First-principles data

the bismuth indium selenide BiInSe3 [R3m] was studied in Boltzmann equation in r2SCAN+rVV10, where its share of the lattice thermal conductivity that is tunnelling between modes at 300 K by the Boltzmann equation in r2SCAN equals 13.11 %, its ratio of the best direction's lattice thermal conductivity to the worst's at 300 K by the Boltzmann equation in r2SCAN equals 2.62, its lattice thermal conductivity in its worst direction at 300 K by the Boltzmann equation in r2SCAN equals 0.47 W/(m K), its mean width of the phonons, as a share of their frequency, at 300 K by the Boltzmann equation in r2SCAN equals 4.99 % and its mean lattice thermal conductivity at 300 K by the Boltzmann equation in r2SCAN equals 0.97 W/(m K).
ZnBeO2 [I-42d] was studied in r2SCAN, where its bulk modulus equals 183 GPa.
Within r2SCAN, LiIn4Se5 [R-3m] is found to have a bulk modulus of 43 GPa.
the silver niobium oxide AgNbO3 [R3c] was studied in HSE06, where its calculated least direct gap equals 3.56 eV. In the lab, AgNbO3 (Pbcm) shows a band gap of 2.8 eV (polycrystal, UV-vis absorption).